Computed values

r²SCAN predicts that SnCuAg2 (Pmm2, orthorhombic) (+0.5% strain applied along the [001] axis) has a V/N of 17.4 Å^3/atom.

In experiments on unstrained SrTiO3 (I4/mcm), the volume is 11.84 Å³/atom (diffraction). rigid-ion Morse (force field) gives tetragonal strontium titanium trioxide (+0.75% (001) biaxial strain) (remark: doubtful) a V/N of 12.2 Å^3/atom.

GGA-PBE predicts that ordered PbZr0.5Ti0.5O3 (I4mm, tetragonal) (remark: doubtful: it includes the strain energy of another functional's geometry) has a ΔEf of -2.37 eV/atom.

In the lab, LuTaO4 (P2/c) shows a volume of 11.92 Å³/atom (diffraction). GGA-PBE predicts that lutetium orthotantalate (LuTaO4) (I-4m2, tetragonal) has a V/N of 14.4 Å^3/atom.

PET-OMat-S (machine-learned potential) predicts that VTiHfN3 (I4mm, tetragonal) (-1.2% (001) biaxial strain) has an energy relative to the unstrained structure of 5.779 meV atom⁻¹ and a half-trace of the in-plane stress tensor (compression negative) of -7.813 GPa.

PET-MAD-S 1.6 (machine-learned potential) predicts that Sc4YN5 (I4/m, tetragonal) (+2% equibiaxial strain in (110), other strain components zero) (remark: without LO-TO splitting) has a maximum zone-center phonon frequency (no LO-TO splitting) of 551 cm-1.

GGA-PBE predicts that L12 PtNi3 has an average DOS within approximately ±0.2 eV of the Fermi level of 1.604 states/eV per atom, a near-EF spin polarization of -70.88 %, a G_VRH of 92.84 GPa, an E_VRH of 242.1 GPa, a single-crystal elastic constant C11 of 287.0 GPa and a single-crystal elastic constant C12 of 165.3 GPa.

SevenNet-0 (machine-learned potential) gives ordered BaZr0.5Ti0.5O3 (P4mm, tetragonal) a single-crystal elastic constant C44 of 80.71 GPa, a νH of 0.251, a longitudinal wave speed cL in a polycrystal of 6.368 km/s, a transverse wave speed cT in a polycrystalline solid of 3.673 km/s and a Debye temperature ΘD from the average sound velocity of 498.2 K.

DFT-LDA predicts that Sn2CuAg5 (Pm, monoclinic) (-1.5% strain applied along the [001] axis) has a largest Cu–ligand distance in the first coordination shell of 2.967 Å and an average lateral strain of 0.662 %.

GFN1-xTB (tight binding) predicts that TiWS4 (Imma, orthorhombic) (at a pressure of 5 GPa) has an average DOS within approximately ±0.4 eV of the Fermi level of 0.836 states/eV per atom.

DFT-LDA gives zinc-blende AlP (F-43m) a V/N of 20.0 Å^3/atom.

r²SCAN predicts that ordered Sc0.5In0.5N (P3m1, trigonal) has a V/N of 14.9 Å^3/atom.

Measurements on unstrained YNbO4 (C2/c) find an optical gap of 4.4 eV (luminescence excitation spectrum). vdW-DF-cx gives yttrium orthoniobate (YNbO4) (P21, monoclinic) (-1% (001) biaxial strain) a theoretical Eg of 2.72 eV.

GGA-PBEsol gives C15 Pd2Ca (Fd-3m, cubic) an average DOS within approximately ±0.2 eV of the Fermi level of 0.572 states/eV per atom.

WC predicts that Al4Ga3PAs6 (Cm, monoclinic) has a me* of 0.08 m_e.

BLYP predicts that InZn (Pmma, orthorhombic) (remark: doubtful: it relaxed to a cell whose proportions differ from the given one's by over 8%) has a V/N of 25.2 Å^3/atom.

r²SCAN+D3(BJ) predicts that ZnSnO2 (C2/m, monoclinic) has a ΔEf of -1.20 eV/atom.

LAK gives CaMg2PBi (P3m1, trigonal) (+1.2% (11-20) biaxial strain) a directionally averaged hole effective mass (harmonic mean) of 0.218 m_e, an energy relative to the unstrained structure of 2.138 meV atom⁻¹ and a half-trace of the in-plane stress tensor (compression negative) of 1.052 GPa.

PET-OMAD-S (machine-learned potential) gives 2H-carborundum (P63mc, hexagonal) (+2% (0001) biaxial strain) an energy relative to the unstrained structure of 14.88 meV atom⁻¹ and a half-trace of the in-plane stress tensor (compression negative) of 11.02 GPa.

GGA-PBEsol gives WNb (R-3m, rhombohedral) an average DOS within approximately ±0.2 eV of the Fermi level of 1.152 states/eV per atom and an energy relative to the Cmme phase of 471.2 meV atom⁻¹.

GGA-PBEsol gives Sn4Ru6LaLu (P6/mmm, hexagonal) (at a pressure of 3 GPa) a near-EF spin polarization of -6.37 % and a max. atomic spin moment ms of 0.201 Bohr magnetons.

r²SCAN+D3(BJ) gives ordered In0.75Ga0.25Te (P3m1, trigonal) (-3% equibiaxial strain in (0001), other strain components zero) a me* of 0.34 m_e.

GGA-PBEsol gives TaWO4 (P-6m2) (remark: doubtful: it includes the strain energy of another functional's geometry) a ΔEf of -2.22 eV/atom.

HSE predicts that a 2D form of ordered Cd0.25Mg0.75O (remark: doubtful) has an E_vac − E_CBM of 2.77 eV.

DFT-LDA gives Ge3C (C2/m, monoclinic) (-2% (010) biaxial strain) a theoretical Eg of 0.00 eV.

GGA-PBEsol predicts that RbFe2O6 (Fd-3m) has a ΔEf of -1.10 eV/atom.

r²SCANh gives SnHfPb2O6 (P4/mmm, tetragonal) a theoretical Eg of 3.65 eV.

GGA-PBE gives TiMo7 (P2/m) (+1.8% shear strain between [100] and [010]) an average nearest-neighbor distance ⟨dNN⟩ of 2.717 Å, a smallest first-neighbour distance of molybdenum of 2.713 Å and a largest Mo–ligand distance in the first coordination shell of 2.756 Å.

SCAN predicts that scandium orthoniobate (ScNbO4) (Cmmm, orthorhombic) (remark: doubtful: it includes the strain energy of another functional's geometry) has a ΔEf of -3.38 eV/atom.

PET-OMat-S (machine-learned potential) predicts that Ti3Ca2BaO9 (Cmmm, orthorhombic) has a V/N of 12.2 Å^3/atom.

GGA-PBEsol gives Hf2Hg (I4/mmm) an average DOS within approximately ±0.2 eV of the Fermi level of 0.792 states/eV per atom, a Fermi velocity averaged over the Fermi surface of 3.675 10⁵ m/s, a direction-averaged Drude plasma frequency of 4.130 eV, a ħω_p,ab of 4.319 eV, an intraband plasma energy for polarisation parallel to the c axis of 3.724 eV and a direction-averaged resistivity scaling figure of merit (ρ0λ) of 12.44 10⁻¹⁶ Ω m².

PBE+D3(BJ) predicts that ordered AlTe0.5Se0.25S0.25 (P3m1, trigonal) has a frequency of the lowest Γ-point optical mode (negative values denote imaginary frequencies) of 22.75 cm-1.